formula; space group; case; theory; result; measured
NbICl4; I4; -; r2SCAN+rVV10, at 0 K, by one route; spontaneous polarization 31.9 μC/cm²; -
alpha-SnWO4; -; -; r2SCAN+rVV10; formation energy per atom -2.07 eV/atom; SnWO4 (phase not stated): formation enthalpy = -1163 kJ/mol (298 K)
Ca2Ga2As; R-3m; -; r²SCAN; formation energy per atom -0.84 eV/atom; -
ordered Rb0.5Na0.5BH4; R-3m; start: r²SCAN; GW (G0W0 from r2SCAN); calculated energy gap 9.07 eV; -
TiIrBi; F-43m; -; r2SCAN+rVV10; "conduction-band density of states effective mass 0.57 m₀; lightest principal electron mass 0.52 m₀; m*_e along the heaviest axis 0.52 m₀; energy separation to the next conduction band at the CBM 1.11 eV; hole DOS mass 2.76 m₀; hole effective mass in the lightest direction 0.88 m₀"; -
Ba4NiPtAu2; Pmm2; -; r2SCAN with the coupling to phonons; r2SCAN Sommerfeld coefficient 16.49 mJ/(mol K²); -
SrCu2GeS4; I222; -; r²SCAN; volume per atom 21.0 A^3/atom; SrCu2GeS4 (P32): volume = 20.81 Å³/atom (diffraction)
ThGaAl; P-6m2; -; r²SCAN; "phonon-limited resistivity at room temperature along the most conductive direction (r2SCAN) 28.17 μΩ cm; ρ_max/ρ_min over crystal directions in r2SCAN 1.27; r2SCAN electron-phonon resistivity at 77 K in the Ziman approximation 5.02 μΩ cm; r2SCAN relative temperature coefficient of the electron-phonon resistivity, d(ln ρ)/dT, at room temperature 0.37 % per K; electron momentum relaxation time at room temperature (Drude model) 40.3 fs; r2SCAN plasma frequency 2.00 eV"; -
antifluorite Na2S; -; -; r2SCAN+rVV10; "pressure derivative of the average refractive index (dn/dP) 0.32 10⁻³ per GPa; largest stress-optical coefficient 7.1 per TPa; max. AOFM for longitudinal acoustic waves 0.34 10⁻¹⁵ s³/kg; max. Brillouin FOM (n⁷p²/ρv) 13.6 10⁻⁹ m² s/kg"; -
NaHfZrTe3; R3m; -; r²SCAN; formation energy per atom -0.99 eV/atom; -
CoCuAl; P4mm; -; r²SCAN; "D_calc 7.03 g/cm³; decomposition energy (negative if stable) 105 meV atom⁻¹; cohesive energy per atom 4.32 eV/atom; electronic DOS g(E_F) 0.28 per eV per atom"; -
LiH2AsO4; Fdd2; -; r2SCAN+rVV10; volume per atom 10.5 A^3/atom; LiH2AsO4 (Pna21): volume = 11.31 Å³/atom (diffraction)
tetragonal LaOCl; -; -; optB86b-vdW; "D_calc 5.47 g/cm³; decomposition energy (negative if stable) -217 meV atom⁻¹"; density = 5.41 g/cm³ (PbFCl type, X-ray density from lattice constants, X-ray diffraction)
KPd5P3; Cmcm; -; a learned potential, at 300 K with vibrations, on a structure that the potential relaxed and DFT didn't; finite-temperature volume V at room temperature (MLIP, vibrations included) 17.03 A^3/atom; -
ThIrP; P-6m2; -; GGA-PBEsol; formation energy per atom -1.27 eV/atom; -
Na2PtCl6; R-3; -; r2SCAN+rVV10; volume per atom 23.2 A^3/atom; -
PbF4; I4/mmm; -; HSE; calculated energy gap 3.91 eV; -
corderoite (Hg3S2Cl2); I213; -; r2SCAN, averaged at 300 K; direction-averaged hole mass 2.605 m₀; -
Li3OF; R-3m; -; PBEsol, harmonic; "lowest zone-centre optic phonon wavenumber calculated with PBEsol (negative when imaginary) 79 cm-1; highest Γ-point phonon frequency without LO-TO splitting (PBEsol) 641 cm-1; lowest phonon frequency at cell-doubling q-points (PBEsol, negative if imaginary) 47 cm-1; PBEsol minimum phonon frequency ω_min (negative if imaginary, otherwise set to 0) -55 cm-1; highest phonon frequency calculated with PBEsol 705 cm-1"; -
BaMo3As3; P6_3/m; -; r2SCAN+rVV10; "current spin polarization (I_maj − I_min)/(I_maj + I_min) 0.0 %; root-mean-square band velocity at E_F 2.15 10⁵ m/s; smallest principal plasma frequency 1.42 eV; resistivity–MFP product 33.7 10⁻¹⁶ Ω m²; ρλ along the best axis 19.8 10⁻¹⁶ Ω m²; ρ × λ (worst-case axis) 51.9 10⁻¹⁶ Ω m²"; -
LiCePd2P2; P-3m1; -; r²SCAN; calculated energy gap 0.00 eV; -
HgPd2PtS4; P21/c; -; r²SCAN; volume per atom 19.9 A^3/atom; -
BaCu2O2; Fmmm; -; r²SCAN; net spin moment 0.00 μ_B/atom; -
Li2PdPt; P-3m1; -; r²SCAN; formation energy per atom -0.53 eV/atom; -
MgAl3Ge; P4/nmm; -; r²SCAN; formation energy per atom -0.05 eV/atom; -
TlAlS2; C2/c; -; r2SCAN+rVV10; formation energy per atom -1.04 eV/atom; -
BiPtSe; P2_13; -; r2SCAN+rVV10; net spin moment 0.00 μ_B/atom; -
In2ZrS4Cl2; C2/m; -; HSE; calculated energy gap 2.04 eV; -
Na2CO3; C2/m; -; HSE; "calculated min. direct gap 5.84 eV; D_calc 2.54 g/cm³; decomposition energy (negative if stable) -228 meV atom⁻¹"; density = 2.54 g/cm³ (natrite)
Ti5GaSb2; I4/mcm; -; a learned potential, Reuss's bound at 300 K, on a structure that the potential relaxed and DFT didn't; Reuss-averaged bulk modulus B_R at room temperature (ML potential) 116.6 GPa; -
LiBeBr3; C2/m; -; r2SCAN+rVV10; "lowest optical phonon frequency 46 cm-1; highest zone-centre phonon wavenumber with the longitudinal-optical (LO) correction 583 cm-1; total bandwidth of hyperbolic dispersion 338 cm-1; lowest polar transverse optical phonon frequency ω_TO 129 cm-1"; -
ScPO4; Cmcm; -; r²SCAN; calculated energy gap 4.69 eV; ScPO4 (I41/amd): band gap = 7.2 eV